Simulation summary

With DFT-PBEsol, we obtain for moganite (O2Si) a cell volume per atom of 13.0 Å3/atom. Measurements on it find a volume of 12.67 Å³/atom (298 K, diffraction).

Calculations on Mg2PdZn (space group Fm-3m) with MACE-MPA-0 (machine-learned potential) yield a cell volume per atom of 16.7 Å3/atom.

With DFT (r2SCAN), we obtain for HfNa2O4Zn (space group C2/m) a cell volume per atom of 11.5 Å3/atom.

With MACE-MPA-0 (machine-learned potential), we obtain for CuGeInO6Sn (space group R3) a cell volume per atom of 11.9 Å3/atom.

Calculations on Au2BaO4 (space group I41/a) with MACE-MPA-0 (machine-learned potential) yield a cell volume per atom of 16.1 Å3/atom. Experimentally, it has a volume of 15.14 Å³/atom (diffraction).

With MACE-MPA-0 (machine-learned potential), we obtain for Fe (space group Fm-3m) a cell volume per atom of 10.3 Å3/atom. In the lab, Fe (Fm-3m) shows a volume of 11.58 Å³/atom (diffraction).

With MACE-MPA-0+D3(BJ) (machine-learned potential), we obtain for ordered Sn0.5Si0.5O2 (space group I41md) a cell volume per atom of 10.1 Å3/atom.

With DFT-PBEsol, we obtain for CN2NbTi2 (space group Imm2) a cell volume per atom of 9.9 Å3/atom.

Calculations on GeNbO8ScSi (space group I-4m2) with DFT (LDA) yield a cell volume per atom of 10.5 Å3/atom.

Calculations on GeSc2Te4 (space group I-4m2) with DFT (LDA) yield a cell volume per atom of 27.0 Å3/atom.

With DFT-PBEsol, we obtain for CdSn2Cl6 (space group P-31m) a cell volume per atom of 27.5 Å3/atom.

With PET-OMat-S+D3(BJ) (machine-learned potential), we obtain for GaAlNP (space group P3m1) a cell volume per atom of 15.5 Å3/atom.